DFT results

orthorhombic perovskite GaLaO$_3$ / PBE+D3 / formation energy per atom -2.76 eV atom⁻¹
CsCl-type CdTm (Pm$\bar{3}$m) / optB86b-vdW / isotropic modulus of rigidity 29.7 GPa / isotropic Young's modulus 77.7 GPa / isotropic transverse contraction ratio 0.307 / elastic tensor component C$_{11}$ 86.0 GPa / elastic tensor component C$_{12}$ 57.7 GPa / elastic tensor component C$_{13}$ 57.7 GPa
orthorhombic LaInO3 (Pnma), on the r2SCAN structure / DD-r²SCANH with spin-orbit coupling / calculated minimum direct energy gap 5.24 eV
rock-salt CaO (Fm$\bar{3}$m), geometry: r2SCAN / DFT-PBEsol (remark: on the structure from r²SCAN, of the electrons alone, at long wavelengths) / real part of the refractive index 1.96 / refractive index anisotropy (Δn) 0.000 [expt.: refractive index 1.84 (NaCl type, average over various wavelengths)]
C14 TiCr2 (P63/mmc) / optB88-vdW / μ$_{spin}$(Ti) 0.00 Bohr magnetons / μ$_{spin}$(Cr) 0.00 Bohr magnetons
CsSbSe$_2$ (P2$_1$/c) / LAK / lattice parameter a 16.503 Å / length of lattice vector b 10.332 Å / cell parameter along the c axis 7.444 Å / angle β between lattice vectors a and c 98.66 degrees
gahnite (Al$_2$O$_4$Zn) / DFT (r2SCAN) / formation energy per atom -2.88 eV atom⁻¹ [expt.: formation enthalpy -2071 kJ/mol (298 K)]
α-GeTe (R3m) / PBE+D3 (remark: D3 may have made this false) / lattice parameter a 4.218 Å / cell parameter along the c axis 11.060 Å [expt.: a = 4.165, c = 10.67 Å (rhombohedral distorted rocksalt, 309 K, hexagonal setting, neutron powder diffraction)]
Ba$_5$In$_4$S$_7$Te$_4$ (Imm2), structure relaxed with r2SCAN+rVV10 / B3LYP / calculated minimum direct energy gap 2.40 eV [expt.: band gap 2.13 eV (optical absorption edge)]
S$_3$TaTl (Pnma) / SCAN / lattice parameter a 9.323 Å / length of lattice vector b 3.504 Å / cell parameter along the c axis 14.438 Å [expt.: a = 9.228, b = 3.503, c = 14.209 Å (diffraction, on the paper's own axes)]
karelianite (O$_3$V$_2$) / PBE+U / μ$_{spin}$(V) 1.47 Bohr magnetons [expt.: ordered moment 1.2 μB (for V)]
Mg2GeSe4 (Pnma) / HSE06+D3 / calculated electronic band gap 2.39 eV [expt.: band gap 2.02 eV (orthorhombic, single crystal)]